First-principles data

Ru3MnY2 [P63/mmc] | DFT-r2SCAN | bulk modulus K 135 GPa
Pd2La2O5 [P42/m] | r2SCAN+rVV10 | net magnetization 0.00 μB per atom
Ti3Na2O7 [P21/m] | DFT-HSE06 | calculated smallest valence-to-conduction band separation at the same k-point 4.84 eV [observed: optical gap 3.7 eV (pristine, undoped, UV-vis diffuse reflectance)]
rhombohedral Ca3SiO5 [R3m] | DFT-r2SCAN | crystal density 3.09 g cm⁻³ | formation energy with respect to competing phases 52 meV atom⁻¹ | cohesive energy of the solid 6.04 eV/atom [observed: density 3.02 g/cm³ (hatrurite)]
orthorhombic Sb2Se3 [Pnma] | r2SCAN+rVV10 | bulk modulus K 27 GPa [observed: bulk modulus 30 GPa (powder, pressure-volume equation of state)]
P4O7Se [P-1] | r2SCAN+rVV10 | crystal density 2.79 g cm⁻³ | formation energy with respect to competing phases 101 meV atom⁻¹ | cohesive energy of the solid 4.75 eV/atom
Er2RuIr3 [P63/mmc] | PBEsol+DMFT at 600 K with a fixed double counting (remark: 4f levels left out) | magnetic-ion PDOS normalized to the total DOS at the poorer DMFT gap edge (0 when the gap is absent or determined by a wide band) 0.00 %
HgK2Se2 [I4/mmm] | DFT-r2SCAN | net magnetization 0.00 μB per atom
wurtzite MgTe, type: NiAs | the relaxation of a second structure type (r2SCAN+rVV10) | volume change on transformation to the NiAs-type structure -22.2 % | change in DFT band gap on transformation to the NiAs-type structure -1.78 eV
NiAsO3 [R3], start: HSE06 | spin-polarised G0W0@HSE06 | energy of the lowest unoccupied d state relative to the CBM (G0W0 on HSE06) 0.54 eV
double perovskite YBa2SbO6 [Fm-3m] | G0W0@r2SCAN, before the exciton | calculated G0W0 band gap without excitonic effects 6.34 eV
Li2MgCl4 [Imma] | r2SCAN+rVV10 | net magnetization 0.00 μB per atom
Ni3La2As4 [P-4m2] | DFT-r2SCAN | mean atomic volume 18.6 A^3/atom
ThSi [Cmcm], spin polarisation off | DFT-r2SCAN | crystal density 8.84 g cm⁻³ | cohesive energy of the solid 6.01 eV/atom | density of states at the Fermi level 0.57 per eV per atom [observed: ThSi (B27, Pnma): density 9.03 g/cm³ (calculated from lattice constants, X-ray)]
NiAg3F6 [P21/c] | r2SCAN+U | G 15 GPa | Young's modulus 43 GPa
IrInO4 [P21/c] | DFT-r2SCAN | G 85 GPa | Young's modulus 224 GPa